DFT results

| formula | space group | system | experiment | functional | remark | result |
|---|---|---|---|---|---|---|
| cubic titanium ditelluride | Fd-3m, No. 227 | - | TiTe2 (P-3m1): volume = 26.76 Å³/atom (diffraction) | PBEsol | - | V/N 26 Å³/atom |
| hexagonal vanadium monosulfide | P-6m2, No. 187 | - | - | r²SCAN | without LO-TO splitting | highest-frequency Γ mode without LO–TO splitting 408 cm-1 |
| rhombohedral BaSr2Ga4O9 | R32, No. 155 | on the lattice of BaSr2In4O9 | - | HSE06 | - | calculated energy gap 2.2 eV |
| cubic Ti2AgGa | Fm-3m, No. 225 | - | - | PBEsol | - | heat of formation -0.2 eV per atom |
| orthorhombic SnPtTe4 | Imma, No. 74 | - | - | PBEsol | - | bulk modulus B0 24 GPa |
| rhombohedral InBPSb | R3m, No. 160 | -0.5% uniaxial strain along [0001] | - | PBEsol | - | strain energy per atom 0.333 meV atom⁻¹; tension-positive uniaxial stress -0.857 GPa |
| monoclinic Ag10InSn | C2/m, No. 12 | +3% biaxial strain in the (001) plane, other dimensions held | - | r²SCAN | without LO-TO splitting | highest-frequency Γ mode without LO–TO splitting 135 cm-1 |
| rhombohedral Ag3TaSSe3 | R3m, No. 160 | -0.75% biaxial strain in the (0001) plane | - | BLYP | - | calculated smallest direct gap 2.143 eV |
| cubic ordered MgS0.25Se0.75 | Pm-3m, No. 221 | - | - | PBEsol on HSE06 bands + spin-orbit coupling | - | electron mobility (directional average, 300 K) 120.8 cm2/V·s; μe along the stress axis at 300 K 120.8 cm2/V·s; average electron mobility perpendicular to the stress at 300 K 120.8 cm2/V·s |
| hexagonal TiRuGe | P6_3/mmc, No. 194 | - | - | HSE06 | doubtful: it includes the strain energy of another functional's geometry | heat of formation -0.7 eV per atom |
| wurtzite ZnTe | P63mc | +2.4% biaxial strain in the (0001) plane, other dimensions held | ZnTe (P63mc): band gap = 2.3 eV (nanostructure, micro-photoluminescence of single nanowires at room temperature) | LDA | - | calculated smallest direct gap 1.174 eV |
| HfTiAl6 | P-6m2 | - | - | HSE06 | - | heat of formation -0.3 eV per atom |